DFT results

Cs2TcFCl5 (space group I4mm) | DFT (r2SCAN) | volume: 29.5 A^3/atom
HfP2O6Cl2 (space group P-3m1) | HSE06+D3 | volume: 16.4 A^3/atom
HgCd2Se2Te (space group Imm2) | PET-OMAD-S (machine-learned potential) | volume: 30.3 A^3/atom
Ni2HfB2 (space group I4/mmm) | PET-OMat-S (machine-learned potential) | volume: 10.3 A^3/atom
RuRh4 (space group C2/m) | SevenNet-0 (machine-learned potential) | volume: 14.2 A^3/atom
V2CO (space group Cmcm) | DFT (r2SCAN) | volume: 9.1 A^3/atom
Zn3Au4Ni (space group P4/mmm) | PET-OMat-S (machine-learned potential) | volume: 15.7 A^3/atom
IrRu (space group Pmma) | DFT-PBEsol | volume: 13.7 A^3/atom
Ir2V5Zr (space group P-4m2) | DFT-PBEsol | volume: 14.2 A^3/atom
Al3Ga2Mg2 (space group C2/m) | DFT (r2SCAN) | volume: 18.2 A^3/atom
BiInTe2 (space group Cm) | hybrid DFT (HSE06) | volume: 35.2 A^3/atom
In4PtPdZr2 (space group P4/mmm) | DFT-PBEsol | volume: 19.3 A^3/atom
radium telluride (space group Fm-3m) | hybrid DFT (HSE06) | volume: 47.4 A^3/atom
Y2Be2SiO7 (space group P-421m) | hybrid DFT (HSE06) | volume: 10.5 A^3/atom [experiment: volume 10.50 Å³/atom (diffraction)]
AcSrO2I (space group I4mm) | MACE-MPA-0+D3(BJ) (machine-learned potential) | volume: 24.7 A^3/atom
WYC2 (space group Pnma) | r²SCAN+D3(BJ)-ATM | volume: 12.9 A^3/atom
CdSiSbAs (space group I212121) | hybrid DFT (HSE06) | volume: 27.0 A^3/atom
Hf2IrPd (space group C2/m) | SevenNet-0 (machine-learned potential) | volume: 18.6 A^3/atom
ZrRuPdGa (space group I-4m2) | DFT-PBEsol | volume: 15.5 A^3/atom
Bi2SnAs (space group C2/m) | optPBE-vdW | volume: 30.4 A^3/atom
MoTi2SeTe5 (space group Cm) | rVV10 | volume: 26.7 A^3/atom
α-UO3 (space group P-3m1) | rVV10+U | volume: 13.4 A^3/atom [experiment: UO3 (Pm-3m): volume 17.82 Å³/atom (diffraction)]
Gd2S3-type scandium sesquioxide | rigid-ion Morse (force field) | volume: 11.2 A^3/atom [experiment: Sc2O3 (Ia-3): volume 11.89 Å³/atom (296 K, diffraction)]
CaIrIn2 (space group Cmcm) | DFT-PBEsol | volume: 21.8 A^3/atom